{"compound": "MnCoGe", "space_group": "P63/mmc", "system": "-1.5% axial strain in the [11-20] direction", "method": "GGA-PBEsol", "atomic volume [A^3/atom]": 11.6}
{"compound": "K2LiGaF6", "space_group": "Fm-3m", "method": "GGA-PBEsol", "atomic volume [A^3/atom]": 12.5}
{"compound": "δ-Ni2Si", "system": "-2.25% (100) biaxial strain", "method": "GGA-PBEsol", "atomic volume [A^3/atom]": 10.5, "expt.": "unstrained Ni2Si (Pnma): volume = 10.92 Å³/atom (diffraction)"}
{"compound": "MgCdHg2Se4", "space_group": "R3m", "system": "ordering with R3m symmetry, 30% of pairs unlike", "method": "GGA-PBEsol", "atomic volume [A^3/atom]": 28.1}
{"compound": "Zr3AlN", "space_group": "Cmcm", "system": "+1.5% axial strain in the [001] direction", "method": "MACE-MPA-0 (machine-learned potential)", "atomic volume [A^3/atom]": 17.4}
{"compound": "PbMgSe2", "space_group": "P4/mmm", "method": "GGA-PBEsol", "atomic volume [A^3/atom]": 22.6}
{"compound": "TiO2(B)", "space_group": "C2/m", "system": "+0.5% axial strain in the [100] direction", "method": "GGA-PBEsol", "atomic volume [A^3/atom]": 11.9, "expt.": "unstrained TiO2 (P42/mnm): volume = 10.39 Å³/atom (diffraction)"}
{"compound": "F", "space_group": "I4/m", "system": "at 8 GPa", "method": "rev-vdW-DF2", "atomic volume [A^3/atom]": 10.9}
{"compound": "Lu2NbVO8", "space_group": "I-4m2", "method": "GGA-PBEsol", "atomic volume [A^3/atom]": 13.2}
{"compound": "Ge7Si", "space_group": "P-4m2", "system": "+1% axial strain in the [100] direction", "method": "Tersoff (force field)", "atomic volume [A^3/atom]": 22.4}
{"compound": "AuCuFe2O4", "space_group": "P-6m2", "method": "r²SCAN", "atomic volume [A^3/atom]": 11.9}
{"compound": "Ca2BiTaO6", "space_group": "Amm2", "method": "GGA-PBEsol", "atomic volume [A^3/atom]": 21.0}
{"compound": "Hf8Co3Cu", "space_group": "C222", "method": "PET-OMat-S (machine-learned potential)", "atomic volume [A^3/atom]": 18.1}
{"compound": "S", "space_group": "P41212", "system": "at 4 GPa", "method": "optB88-vdW", "atomic volume [A^3/atom]": 20.1, "expt.": "S (Fddd) at ambient pressure: volume = 25.76 Å³/atom (298 K, diffraction)"}
{"compound": "SiO2", "space_group": "P6222", "method": "GGA-PBEsol", "atomic volume [A^3/atom]": 14.0, "expt.": "volume = 13.23 Å³/atom (diffraction)"}
{"compound": "Cd3Hg2S3Te2", "space_group": "I-4m2", "method": "GGA-PBEsol", "atomic volume [A^3/atom]": 28.6}
{"compound": "C8H8N2O2", "space_group": "C2/c", "system": "at 3 GPa", "method": "r2SCAN+D3(BJ)", "atomic volume [A^3/atom]": 7.8, "expt.": "C8H8N2O2 (C2/c) at ambient pressure: volume = 9.64 Å³/atom (173 K, diffraction)"}
{"compound": "Ge4SSe3", "space_group": "Pm", "system": "+2% axial strain in the [010] direction", "method": "r2SCAN+rVV10", "atomic volume [A^3/atom]": 23.1}
{"compound": "Ag2CuSiSe4", "space_group": "I-42m", "method": "optPBE-vdW", "atomic volume [A^3/atom]": 24.4}
{"compound": "Sr2Ti2O5", "space_group": "Pmmm", "method": "PET-OMat-S (machine-learned potential)", "atomic volume [A^3/atom]": 13.6}
{"compound": "Au2GaSn2", "space_group": "Cmc21", "method": "r²SCAN", "atomic volume [A^3/atom]": 24.1}
{"compound": "Ca3SeTe2", "space_group": "P-3m1", "method": "AM05", "atomic volume [A^3/atom]": 29.5}
{"compound": "V2Ir3Zn", "space_group": "P4/mmm", "system": "at 3 GPa", "method": "GGA-PBEsol", "atomic volume [A^3/atom]": 13.4}
{"compound": "Li2MgBr4", "space_group": "Cmmm", "system": "+0.8% axial strain in the [010] direction", "method": "GGA-PBEsol", "atomic volume [A^3/atom]": 23.0}